Calculated properties

Compound & Symmetry & Case & Theory & Remark & Result & experiment \\
\hline
Hg3 S5 Se3 Zn5 & P3m1, No. 156 & - & r2SCAN & - & cell length a 3.989 Å; unit-cell parameter c 26.69 Å & - \\
Cr1 F5 S1 Zn1 & P1, No. 1 & neutral interstitial oxygen atom ($\mathrm{O_{i}}$), 32-atom cell, from the pure elements & r²SCAN+rVV10 & doubtful: it includes the strain energy of another functional's geometry & defect formation enthalpy ΔH$_{f}$ -2.17 eV & - \\
Au4 Ca3 Zn7 & P-1, No. 2 & neutral zinc vacancy defect (VZn) (next to 4 Au, 4 Ca and 3 Zn), 28-atom cell, from the pure elements & rev-vdW-DF2 & doubtful: it includes the strain energy of another functional's geometry & defect formation enthalpy ΔH$_{f}$ 0.70 eV & - \\
Ge1 Si6 Sn1 & Amm2, No. 38 & carbon dopant on a germanium site (CGe), 1 in 4 & SOGGA & - & substitution energy E$_{sub}$ 1.74 eV & - \\
As1 Ga2 In2 Sb3 & Amm2, No. 38 & - & HSE06 & - & theoretical E$_{gap}$ (HOMO-LUMO) 0.032 eV & - \\
O3 Pd1 Te1 & P2$_{1}$/m, No. 11 & 2D sheet, 1 layer & HSE06 & doubtful: it includes the strain energy of another functional's geometry & formation energy -0.71 eV per atom & - \\
AlB2N3 & P63/mcm & sheet, 5 layers & N12 & - & EA 1.71 eV & - \\
In4 Sb3 Se1 & I-42m, No. 121 & neutral selenium vacancy defect (VSe), 32-atom cell, from the pure elements & rMS-RPBEl & doubtful: it includes the strain energy of another functional's geometry & defect formation enthalpy ΔH$_{f}$ 0.59 eV & - \\
CoFe & R-3m & - & PET-OMat-S (machine-learned potential) & - & cell volume per atom 11.5 Å3/atom & CoFe (Pm-3m): volume 11.66 Å³/atom (diffraction) \\
Ge1 P4 Pd2 Si5 & P1, No. 1 & - & HSE06 & - & hole effective mass (harmonic mean over directions) 0.299 m_0; ΔH$_{mix}$ relative to PdSi$_{3}$P$_{2}$ (P1) and PdGe$_{3}$P$_{2}$ (P1) 12.10 meV per atom & - \\
As6 Ga4 In3 P1 & Cm, No. 8 & zinc dopant on a gallium site (ZnGa) (site 3 of 4), 1 in 12 & HSE06 & doubtful: it includes the strain energy of another functional's geometry & substitution energy E$_{sub}$ 0.95 eV & - \\
Hf3 N6 Ta1 Ti2 & C2/m, No. 12 & - & r²SCAN+SOC & doubtful: it includes the strain energy of another functional's geometry & formation energy -1.75 eV per atom & - \\
La2 N2 Zn1 & I4/mmm, No. 139 & - & SOGGA & - & electronic density of states near the Fermi level (within about 0.4 eV) 0.350 states/eV per atom & - \\
Ag1 Cu1 Sc4 & P4/mmm, No. 123 & (110)-oriented surface, 9.1 Å film & HSE06 & - & theoretical VBM–CBM gap 0.00 eV & - \\
Ca2HgBr6 & C2/m & - & HSE06+D3(BJ) & - & theoretical VBM–CBM gap 3.05 eV & - \\
Pt1 Si2 Zr2 & Immm, No. 71 & - & PBEsol & - & lowest zone-center optical phonon frequency (negative if imaginary) 117.1 cm⁻¹ & - \\